Computed values

orthorhombic Ni2O5S7Ta4 in Amm2, No. 38 by r2SCAN+rVV10 (remark: doubtful: it includes the strain energy of another functional's geometry) => formation energy -1.53 eV atom⁻¹
hexagonal Fe3InSn2 in P6/mmm, No. 191 by HSE06 (remark: not the ground state; doubtful) => lowest zone-center optical phonon frequency (negative if imaginary) 63.72 cm⁻¹
trigonal Cd5Mg3S5Te3 in P3m1, No. 156 by PET-OMat-S (machine-learned potential) => Hill-averaged shear modulus GH 13.89 GPa, E_Hill 37.69 GPa, C11 63.41 GPa, C12 35.39 GPa, C13 31.82 GPa, C33 70.54 GPa
B6Sb5P in P31m, +4.5% shear strain between [11-20] and [0001] by PBEsol (remark: doubtful) => static dielectric constant 11.9
orthorhombic zinc metatitanate in Cmc21, No. 36, +3% uniaxial strain along [010], other dimensions held by PBEsol+U => theoretical Eg^dir 2.753 eV [expt.: unstrained ZnTiO3 (R-3): band gap = 3.1 eV]
orthorhombic S2SeY2 in Immm, No. 71, +2.25% shear strain between [010] and [100] by PET-OMAD-S (machine-learned potential) => strain energy per atom 1.061 meV/atom, shear stress 0.565 GPa
rhombohedral Cu2Ir2Pd in R-3m, No. 166 by LDA (remark: without LO-TO splitting) => ω_max(Γ) 264 cm⁻¹
monoclinic MoTaW2 in C2/m, No. 12 by PBEsol => average volume per atom 16.0 Å³/atom
zinc-blende GeSi in F-43m, No. 216, +0.75% uniaxial strain along [110] by LDA => theoretical electronic band gap 0.42 eV [expt.: Si0.5Ge0.5 (alloy, amorphous): optical gap = 1.43 eV (film, hydrogenated a-Si,Ge:H, about 50 at.% Ge, magnetron sputtered, Tauc plot)]
trigonal AgRhS2 in P-3m1, No. 164 by PET-OMAD-S (machine-learned potential) => bulk modulus K 105 GPa
Ga3AlSb4 in Amm2 by r2SCAN => average volume per atom 29.0 Å³/atom
1T-niobium(IV) sulfide in P-3m1, No. 164 by optPBE-vdW => average volume per atom 20.2 Å³/atom
Sc5InAlN7 in R3m by PBEsol => C13 100.9 GPa, C33 430.8 GPa, C44 125.0 GPa, Poisson's ratio (Voigt–Reuss–Hill average) 0.231, aggregate compressional wave velocity VP 8.908 km s⁻¹, shear sound speed (polycrystalline) 5.270 km s⁻¹
orthorhombic AlRu3Ta in Cmcm, No. 63 by LDA => formation energy -0.37 eV atom⁻¹
HgZn5S5Se in P3m1 by Stillinger-Weber (force field) => Hill-averaged shear modulus GH 27.94 GPa, E_Hill 75.32 GPa, C11 118.6 GPa, C12 62.16 GPa, C13 62.32 GPa, C33 132.3 GPa
rhombohedral GaO6ScZn3 in R3m, No. 160 by PET-MAD-S 1.6+D3(BJ) (machine-learned potential) => Hill-averaged shear modulus GH 56.43 GPa, E_Hill 152.4 GPa, C11 256.4 GPa, C12 140.4 GPa, C13 114.3 GPa, C33 277.6 GPa
orthorhombic BeSe3Te2Zn4 in Imm2, No. 44, -1.5% uniaxial strain along [010] by HSE06 => theoretical electronic band gap 2.30 eV
CuYTe2 in I-42d by PBEsol => average electron effective mass 1.01 m_0
Sc3RuAg2 in P4/mmm, on the lattice of Sc3RuPt2 by WC => DOS within ~0.2 eV of EF 0.631 states/eV per atom
tetragonal BaGe3Pd in I4mm, No. 107, -2% uniaxial strain along [110] by SevenNet-l3i5 (machine-learned potential) => strain energy per atom 1.207 meV/atom, uniaxial stress σ (positive in tension) -0.871 GPa
rhombohedral Ag2I6Te in R-3, No. 148 by HSE06+D3(BJ) (remark: doubtful) => mh* (harmonic average over directions) 0.886 m_0
SrCuAgGeSSe3 in P1 by HSE06 => theoretical Eg^dir 1.343 eV
monoclinic sodium sulfhydrate in P21/m, No. 11 by HSE06 (remark: without LO-TO splitting) => ω_max(Γ) 2661 cm⁻¹
Mg2ScPd3 in P4/mmm, -1.5% uniaxial strain along [110] by r2SCAN+SOC => average volume per atom 16.4 Å³/atom
cubic cadmium(II) telluride, +3% uniaxial strain along [001], other dimensions held by r2SCAN => strain energy per atom 4.435 meV/atom, uniaxial stress σ (positive in tension) 1.511 GPa
rhombohedral MgSe3Si in R-3, No. 148 by rMS-RPBEl => average volume per atom 21.6 Å³/atom
ZrSi in F-43m by WC => average volume per atom 27.2 Å³/atom [expt.: ZrSi (Cmcm): volume = 17.49 Å³/atom (diffraction)]
orthorhombic SSc3Se2 in Immm, No. 71, -1% uniaxial strain along [001] by r2SCAN (remark: without LO-TO splitting) => ω_max(Γ) 365 cm⁻¹
cubic Cr3Ge in Pm-3n, No. 223 by r2SCAN => DOS within ~0.2 eV of EF 0.715 states/eV per atom
TiMnRhSi in F-43m by SCAN => formation energy -0.83 eV atom⁻¹
NiAs-type baria, -1.2% uniaxial strain along [1-100] by HSE06 => lowest zone-center optical phonon frequency (negative if imaginary) 77.48 cm⁻¹
tetragonal Ta3VW4 in P4/mmm, No. 123 by LDA => average volume per atom 15.7 Å³/atom